Computed values

Crystal	Space group	System	Method	Remark	top zone-centre optical mode [1/cm]	expt.
orthorhombic FeS2	-	uniaxially strained by -0.8% along [001]	DFT-LDA	without LO-TO splitting	495	unstrained FeS2 (Pnnm): highest zone-centre phonon 455 cm⁻¹ (Raman scattering)
Cu2 Zn1	No. 139	-1% (001) biaxial strain	PET-MAD-S 1.6 (machine-learned potential)	without LO-TO splitting	202	-
quartz (SiO2)	No. 152	+1.5% (0001) biaxial strain	Tersoff (force field)	without LO-TO splitting	1220	unstrained SiO2 (P3221): highest zone-centre phonon 1157 cm⁻¹ (1.5 K, infrared reflectivity fit)
Cd3ZnS4	P-43m	-1% biaxial strain in the (001) plane	Stillinger-Weber (force field)	without LO-TO splitting	423	-
O2 Pb1 Sn1	No. 99	-4.5% (001) biaxial strain	DFT-LDA	without LO-TO splitting	527	-
Hf4 Pt1 Zn1	No. 12	-	SevenNet-l3i5 (machine-learned potential)	without LO-TO splitting	161	-
MgCoO2	R-3m	-	PET-OMat-S (machine-learned potential)	without LO-TO splitting	542	-
In2 S3	No. 167	+1.6% (0001) biaxial strain	MACE-MPA-0 (machine-learned potential)	without LO-TO splitting	299	unstrained In2 S3 (tetragonal defect spinel, I41/amd): highest zone-centre phonon 367 cm⁻¹ (Raman scattering)
hcp Ir	No. 194	-	GFN1-xTB (tight binding)	without LO-TO splitting	104	-
Ba2 Hf1 O6 Pb1	No. 225	in the unit cell of Ba2PbTiO6	DFT (PBEsol)	without LO-TO splitting	844	-
AgAlTe2	I-42d	+1.6% biaxial strain in the (001) plane	DFT (PBE)	without LO-TO splitting	298	-
Ba1 Hf1 Mn2 O6	No. 146	-	PET-OMat-S (machine-learned potential)	without LO-TO splitting	593	-
ordered InP0.5Sb0.5	No. 115	in the unit cell of In2AsSb	PET-MAD-S 1.6 (machine-learned potential)	without LO-TO splitting	280	-
rock-salt YSb	No. 225	-	DFT (PBEsol)	without LO-TO splitting	170	-
chalcopyrite MgSiN2	I-42d	-3.6% biaxial strain in the (001) plane, other dimensions held	r2SCAN meta-GGA	without LO-TO splitting	951	unstrained MgSiN2 (wurtzite-derived orthorhombic, Pna21): highest zone-centre phonon 1026 cm⁻¹ (powder, Raman)
Co11 Rh1	No. 25	-	MACE-MPA-0 (machine-learned potential)	without LO-TO splitting	279	-
Al2 Ba1 O6 Sn1	No. 155	-	rigid-ion Morse (force field)	without LO-TO splitting	847	-
NaAg4Cl5	C2/m	-	GFN1-xTB (tight binding)	without LO-TO splitting	220	-
rutile TiO2	-	[110]–[001] shear strain: +3.6%	rigid-ion Morse (force field)	without LO-TO splitting	885	unstrained TiO2 (rutile, P42/mnm): highest zone-centre phonon 826 cm⁻¹ (single crystal, B2g mode)
MgZnO2	R-3m	+1% uniaxial strain along [11-20], other dimensions held	rigid-ion Morse (force field)	without LO-TO splitting	699	-
Li1 O2 P1	No. 156	-	SevenNet-0+D3(BJ) (machine-learned potential)	without LO-TO splitting	1021	-
Co1 Rh1	No. 187	-	MACE-MPA-0 (machine-learned potential)	without LO-TO splitting	259	-
Al2 In1 N5 Sc2	No. 166	-	DFT (PBEsol)	without LO-TO splitting	709	-
GeZrO4	Pmn21	-	SevenNet-l3i5 (machine-learned potential)	without LO-TO splitting	751	GeZrO4 (I41/a): highest zone-centre phonon 802 cm⁻¹ (powder, Raman spectroscopy)